compound	symmetry	case	expt.	functional	remark	result
In2Cu3ScO6	C2/m	-	-	vdW-DF-cx	-	conduction-band effective mass 0.57 m₀
ZrMnO3	R3c	-	-	HSE06	-	computed lowest direct bandgap 4.662 eV; maximum spin magnetic moment on a single atom 4.533 Bohr magnetons
TiSiC2	P63mc	-	-	PBE	-	cell volume per atom 11.8 A^3/atom
ScAl2BN4	Pm	on the lattice of GaAl2BN4	-	PBE0	-	computed electronic band gap 5.23 eV
V3Cs3C2O12	P-62m	-	-	PBE+U	-	net magnetic moment μ 0.10 μ_B/atom
ordered GaTe0.5Se0.5	-	ultrathin sheet	-	PBEsol	doubtful	IP 5.43 eV
ordered Hf0.5Zr0.5N	P4/mmm	-	-	LDA	doubtful: it includes the strain energy of another functional's geometry	formation energy from the elements -2.18 eV atom⁻¹
NbTa2CN2	Pm	[010] axis strained uniaxially by +1.5%	-	MACE-MPA-0 (machine-learned potential)	-	strain-induced change in total energy 3.392 meV per atom; uniaxial stress (tension positive) 6.280 GPa
ScBN2	Pmma	-	-	rev-vdW-DF2	-	conduction-band effective mass 0.32 m₀
Bi2ScLaO6	R3	-	-	LDA	-	cell volume per atom 15.0 A^3/atom
corundum-type In2O3	R-3c	-	optical gap 3.7 eV (corundum (α))	HSE06@PBE	-	computed electronic band gap 2.46 eV
awaruite (Ni3Fe)	-	-	a = 3.552 Å (ordered Cu3Au type)	PBEsol	-	unit cell dimension a 3.487 angstrom; mass per unit volume 9.086 g/cm^3; average nearest-neighbor distance 2.465 angstrom
Ge2SiN4	I-42d	(100) in-plane biaxial strain of -0.75%	-	LDA	-	cell volume per atom 10.3 A^3/atom
GeSnO3	Amm2	-	-	PET-OMat-S (machine-learned potential)	-	frequency of the lowest Γ-point optical mode (negative values denote imaginary frequencies) -218.8 cm-1
VCuS2	P-3m1	-	-	AM05	not the ground state; doubtful	cell volume per atom 13.9 A^3/atom
Al3CuPd3Pt	P4mm	(100) in-plane biaxial strain of -1.2%	-	r2SCAN	-	cell volume per atom 13.9 A^3/atom
VCrSb2	P-3m1	-	-	PET-OMat-S (machine-learned potential)	-	formation energy from the elements 0.07 eV atom⁻¹
rock-salt CsI	-	(001) biaxial strain, ε_∥ = +3%, ε_⊥ = 0	unstrained CsI (Pm-3m): band gap 6.1 eV (300 K, Tl-activated scintillator)	HSE06	-	computed lowest direct bandgap 4.859 eV
In2NAs	Pmn21	(001) biaxial strain, ε_∥ = +3.6%, ε_⊥ = 0	-	PBE	doubtful	strain-induced change in total energy 25.52 meV per atom
GeSb2S2Te2	-	ultrathin sheet, in-plane strain: -1.6%, biaxial	-	r2SCAN	doubtful	EA 5.34 eV
HfSc2O5	Cmc21	[100] axis strained uniaxially by -2.4%	-	PBEsol	-	strain-induced change in total energy 5.068 meV per atom; uniaxial stress (tension positive) -4.909 GPa
4H-Au	-	-	Au (Fm-3m): volume 16.96 Å³/atom (diffraction)	RPBE	-	cell volume per atom 18.8 A^3/atom
Al3PtPd3Ge	R3	-	-	PBEsol	-	unit cell dimension a 6.912 angstrom; unit-cell edge length c 8.389 angstrom; mass per unit volume 9.586 g/cm^3; average nearest-neighbor distance 2.569 angstrom; minimum first-shell distance around Pd 2.562 angstrom; longest Pd bond length in the first coordination shell 3.023 angstrom
CrZr2HfN4	C2/m	-	-	SCAN	-	D(E) averaged from about 0.2 eV below to about 0.2 eV above E_F 0.302 states/eV per atom; spin polarisation of the electronic states near the Fermi level -0.88 %; maximum spin magnetic moment on a single atom 2.518 Bohr magnetons